Computed values

According to DFT-r2SCAN, Bi3Pt2PdIr6Hf6Sc3Sb6 [#44] has a formation energy ΔE_cp relative to the most competing phases of 13 meV/atom and an E_coh of 5.86 eV atom⁻¹.

According to DFT-r2SCAN, Al2CdO4 [#148] has a ρ_calc of 4.09 g/cm^3, a formation energy ΔE_cp relative to the most competing phases of 14 meV/atom and an E_coh of 5.51 eV atom⁻¹.

At the DFT-PBEsol level, MoVScLuC4 [#187] shows a G of 154 GPa and a Young's modulus (Y) of 378 GPa.

At the DFT-r2SCAN level, CoLa3O [#62] shows a net magnetic moment μ of 0.00 μB per atom.

According to Boltzmann equation in r2SCAN+rVV10, Si3BC3P [#160] (temperature: 300, grain: 20) has a κ_l,avg (300 K, phonon BTE, r2SCAN) of 383.55 W m⁻¹ K⁻¹, a smallest eigenvalue of the κ_L tensor at 300 K (r2SCAN-BTE) of 337.55 W m⁻¹ K⁻¹, a κ_L,max/κ_L,min at 300 K (r2SCAN, BTE) of 1.20, a r2SCAN Boltzmann-equation mean phonon linewidth relative to frequency at 300 K of 0.14 %, a Wigner coherence term as a fraction of the total lattice thermal conductivity at 300 K (r2SCAN, Boltzmann transport) of 0.49 % and an orientationally averaged lattice contribution to the thermal conductivity for a crystallite size of 20 nm at 300 K (vdW-corrected r2SCAN) of 31.04 W m⁻¹ K⁻¹.

According to DFT-r2SCAN, Al7Ga4NaO16 [#194] has a net magnetic moment μ of 0.00 μB per atom.

According to r2SCAN+rVV10, RuFe2Te3Se3 [#31] has a volume per atom of 19.3 Å3/atom.

At the DFT-r2SCAN level, TiVB2 [Pmma] shows a 300 K resistivity of 8-nm-wide square nanowires calculated with the r²SCAN functional of 17.5 μΩ·cm.

According to DFT-r2SCAN, the (001) surface of HfSiTe [P4/nmm] has a surface formation energy of 0.06 J m-2.

According to DFT-HSE06, Zn2GeP2Se [#119] has a calculated minimum direct band gap of 1.24 eV.

At the r2SCAN+rVV10 level, Be5Sb2SiTe4 [#115] shows a ρ_calc of 4.96 g/cm^3, a formation energy ΔE_cp relative to the most competing phases of 23 meV/atom and an E_coh of 3.61 eV atom⁻¹.

At the r2SCAN+rVV10 level, BiInLaSb [#11] shows a net magnetic moment μ of 0.00 μB per atom.

At the DFT-r2SCAN level, Pt7I8Br6 [#64] shows a calculated E_g of 0.23 eV.

At the Boltzmann equation in r2SCAN+D4 level, Ge2SiAs [R-3] shows a Wigner coherence term as a fraction of the total lattice thermal conductivity at 300 K (r2SCAN, Boltzmann transport) of 1.70 %, a κ_l,avg (300 K, phonon BTE, r2SCAN) of 14.67 W m⁻¹ K⁻¹, an average frequency-normalised phonon broadening at 300 K from r2SCAN including dispersion interactions of 0.5 %, a vdW-corrected r2SCAN phonon thermal conductivity κ_ph in the direction of poorest heat conduction at 300 K of 13.18 W m⁻¹ K⁻¹ and a κ_L,max/κ_L,min at 300 K (r2SCAN, BTE) of 1.34.

Experiment gives Bi2O3 (P-421c) a volume of 16.91 Å³/atom (diffraction). According to r2SCANh, HP-Bi2O3 has a volume per atom of 16.0 Å3/atom.

According to r2SCAN+U, AlCrB2O6 [#148] has a calculated E_g of 3.47 eV.